Calculations on BaCdOSe (P6_3mc) with DD-RSH-CAM yield a computed lowest direct bandgap of 3.326 eV.

With GGA-PBEsol, we obtain for Zn2Ga2O5 (R3m) (+3% biaxial strain in the (10-10) plane) a computed lowest direct bandgap of 0.899 eV.

Calculations on Al2N4ZnZr (Pm) with r2SCANh yield a computed lowest direct bandgap of 3.688 eV.

Calculations on O2SrZn (Pnma) with HSE yield a computed lowest direct bandgap of 3.856 eV. In experiments on O2SrZn (Pnma), the band gap is 3.95 eV (nanostructure, optical absorption edge).

Calculations on BCT-OZn (+2.4% strain applied along the [001] axis) with GW (G0W0 from PBEsol) yield a computed lowest direct bandgap of 2.238 eV. Measurements on unstrained OZn (hexagonal, P63mc) find a band gap of 3.3 eV.

Calculations on Al3AsPSb (P3m1) ((11-20) in-plane biaxial strain of +1.6%) with HSE yield a computed lowest direct bandgap of 1.160 eV.

With WC, we obtain for wurtzite BeO (P6_3mc) a computed lowest direct bandgap of 7.323 eV. Experimentally, it has a band gap of 10.6 eV (wurtzite).

With CAM-B3LYP, we obtain for AsCsF6Rb2 (R3) a computed lowest direct bandgap of 9.338 eV, a VRH shear modulus G of 5.74 GPa, a Young's modulus (Voigt–Reuss–Hill average) of 15.75 GPa, an elastic stiffness coefficient c11 of 32.07 GPa, an elastic stiffness coefficient c12 of 24.64 GPa and an elastic stiffness coefficient c13 of 13.83 GPa.

With DD-r2SCANH+SOC, we obtain for Ag2Br3Cl2Cs3 (I4/mmm) (+2% strain applied along the [110] axis) a computed lowest direct bandgap of 5.649 eV.

With rev-vdW-DF2, we obtain for Cd3ZnTe4 (P-43m) a computed lowest direct bandgap of 0.552 eV.

With DD-RSH-CAM, we obtain for NaO (P42/mnm) a computed lowest direct bandgap of 7.008 eV and a median optical transition energy E_med of 13.47 eV.

With evGW0@r2SCAN, we obtain for CsYHgBr6 (P312) (at 1 GPa) a computed lowest direct bandgap of 4.365 eV.

With LC-ωPBE, we obtain for Cd4Mg2SSe4Te (C2/m) (remark: doubtful) a computed lowest direct bandgap of 4.810 eV.

Calculations on RhSbSe (P2_13) (pressure: 10 GPa) with HSE12s yield a computed lowest direct bandgap of 1.630 eV.

With DD-PBE0, we obtain for high-pressure clinoenstatite (MgSiO3) (C2/c) (at 2 GPa) a computed lowest direct bandgap of 8.779 eV. In the lab, MgSiO3 (enstatite, Pbca) at ambient pressure shows a band gap of 8.8 eV (300 K, normal-incidence specular reflectance).

Calculations on Na2O3Te (P321) with TASK yield a computed lowest direct bandgap of 4.549 eV.